crystal	symmetry	case	functional	volume [Å^3/atom]	experimental value
orthorhombic Si₂CO₆	C222	P = 7.5 GPa	MACE-MPA-0+D3(BJ) (machine-learned potential)	11.2	-
Cr3Si-type Nb₃Pt	-	P = 6 GPa	PET-OMat-S (machine-learned potential)	17.1	Nb3Pt (Pm-3n) at ambient pressure: volume = 17.16 Å³/atom (diffraction)
rhombohedral LaBi₂RuO₆	R3	-	PBE	15.5	-
trigonal NiSnN₂	P3m1	-	BLYP	13.9	-
orthorhombic Pb₅SSe₄	Immm	+1.2% axial strain in the [001] direction	PBE	29.6	-
rhombohedral Hf₂Pb₃C₃Sn₂	R3m	P = 2 GPa	PET-OMAD-S (machine-learned potential)	20.3	-
orthorhombic SrMn₂P₄	Fddd	-	PBE	17.3	-
TiPtS4	P2/m	-	PET-OMat-S+D3(BJ) (machine-learned potential)	18.4	-
orthorhombic Sc₂GaN₃	Immm	+2.4% axial strain in the [100] direction	PET-OMat-S (machine-learned potential)	11.2	-
HfPdNi	Pnma	at 10 GPa	PBE	15.0	-
Mo2SSe3	P-6m2	-	PBE+D3(BJ)	19.1	-
Li3Zn	Fm-3m	-	LDA	14.8	-